GdZnAsO (P4/nmm): calculated and measured properties

Lattice constant a
- experiment: 3.976 Å (powder)
- experiment: 3.976 Å (single crystal, single-crystal X-ray diffraction)
- calculated, GGA-PBEsol: 3.934 Å

Lattice constant c
- experiment: 8.892 Å (single crystal, single-crystal X-ray diffraction)
- calculated, GGA-PBEsol: 8.782 Å